Calculated properties

crystal  space group  case  theory  remark  result  observed
Ru5Rh4Pt  #6  neutral antisite Ru on the Rh sublattice (next to 2 Pt, 6 Rh and 4 Ru), 40 atoms per supercell  r2SCAN meta-GGA  -  mean outward relaxation of the nearest neighbours around the defect -0.012 Å; maximum atomic displacement in the host lattice 0.017 Å  -
La2InGa  Fm-3m  (110) surface, 8.1 Å film  DFT (PBEsol)  -  specific surface energy 0.9 J/m2  -
U2Co2Sn  P4/mbm  -  DFT (PBEsol)  -  mean atomic volume 17 Å³/atom  -
PtZn3  #59  -  DFT (PBEsol)  -  enthalpy of formation -0.4 eV/atom  -
GdCo2Si2  #139  -  r2SCAN meta-GGA  -  DOS within ~0.4 eV of EF 0.488 states/eV per atom; largest on-site spin moment 7.167 Bohr magnetons  -
MgZnO2  C222  neutral Mg vacancy (site 2 of 2), 24-atom cell, from the pure elements  HSE06 hybrid DFT  -  energy of formation 8.7 eV  -
FePt3Ni8  #10  neutral antisite Fe on the Pt sublattice (next to 2 Fe and 10 Ni), 24-atom supercell, referenced to the pure elements  r²SCAN+rVV10  -  energy of formation 0.4 eV  -
ordered Hf0.5Zr0.5VS4  #12  free-standing 2D crystal, number of layers: 1  PBEsol+DMFT  -  largest screened d-shell local moment in the paramagnetic phase 0.910 Bohr magnetons; largest instantaneous d-shell moment m_inst 1.887 Bohr magnetons; effective mass enhancement 1.750  -
Ti4C3Bi  R-3m  (11-20) surface, 6.3 Å film  DFT-LDA  -  E_vac − EF 3.6 eV  -
ordered Sc0.375Ga0.375Al0.25N  #81  neutral antisite Ga on the Sc sublattice (site 1 of 2), 32-atom supercell, referenced to the pure elements  DFT (PBEsol)  -  energy of formation 2.1 eV  -
(10-10)-oriented NiWP2 surface  #194  11.5 Å thick film  DFT-LDA  -  E_vac − EF 5.1 eV  -
Si2Te3 (disilicon tritelluride)  #162  -  r²SCAN+rVV10  -  lattice constant a 6.790 Å; unit-cell edge length c 7.069 Å; crystallographic density Dx 5.164 g/cm3; average nearest-neighbor distance 2.534 Å; average interlayer distance d 7.069 Å  Si2Te3 (hexagonal, P-31c): density = 4.53 g/cm³ (X-ray)
(100)-oriented BaIrRhB2 surface  #119  7.8 Å thick film  HSE06 hybrid DFT  -  DOS within ~0.2 eV of EF 0.237 states/eV per atom  -
FrKScAgCl6  #216  -  PET-MAD-S 1.6 (machine-learned potential)  -  mean atomic volume 28 Å³/atom  -
MgAu4CuAl2  #166  -  vdW-DF3-opt1  -  DOS within ~0.2 eV of EF 0.274 states/eV per atom  -
Lu2O2S (lutetium oxysulfide)  #164  neutral O self-interstitial, 30-atom supercell, referenced to the pure elements  optB88-vdW  doubtful: it includes the strain energy of another functional's geometry  energy of formation -0.4 eV  -
FePt3  #123  -  TASK  -  DOS within ~0.4 eV of EF 0.637 states/eV per atom; largest on-site spin moment 3.705 Bohr magnetons  FePt3 (Cu3Au type, Pm-3m): ordered moment = 3.3 μB (for Fe, atomically ordered, neutron diffraction)
K2YScTe4  #10  Br atom occupying a Te lattice site (next to 3 K, 1 Sc and 2 Y), 1 of 16 replaced  r2SCAN meta-GGA  -  lattice constant a 7.612 Å; b 4.375 Å; unit-cell edge length c 8.524 Å; average distance from the dopant site to its 6 nearest neighbors 3.304 Å; ΔV/V (per-atom volumes) -0.969 %  -
YAu8Al2  C2/m  La substituting for Y, 1 in 4  HSE06 hybrid DFT  -  substitution energy E_sub 0.2 eV  -
Ca6ZrSe8  #225  neutral interstitial H atom, 30 atoms per supercell  vdW-DF-cx  doubtful  total spin moment ms of the cell 0.450 Bohr magnetons; largest on-site spin moment 0.125 Bohr magnetons  -
(100)-oriented CaNiO3 surface  #140  7.6 Å thick film  r2SCAN meta-GGA  -  average nearest-neighbor distance 1.928 Å; film thickness (nucleus to nucleus) 6.997 Å; shortest interatomic distance d_min 1.737 Å  -
MgHfPt14  #123  neutral Pt vacancy defect (site 1 of 5), 32 atoms per supercell  HSEsol  -  DOS within ~0.4 eV of EF 0.780 states/eV per atom  -
TiMo3Se3Te5  #1  neutral antisite Ti on the Mo sublattice (next to 1 Se and 5 Te), 24 atoms per supercell  r²SCAN+rVV10  -  DOS within ~0.4 eV of EF 0.587 states/eV per atom  -
ordered CuGa0.5Al0.5Te2  #121  Mn atom occupying a Cu lattice site, 1 of 8 replaced  r2SCAN meta-GGA  doubtful: the moment doesn't fit the electron count, so bands are partly filled on this k-mesh  calculated largest gap near EF 0.407 eV; calculated energy separation between the highest filled and lowest empty states 0.000 eV  CuGa0.5Al0.5Te2 (alloy, I-42d): band gap = 1.42 eV (nanostructure)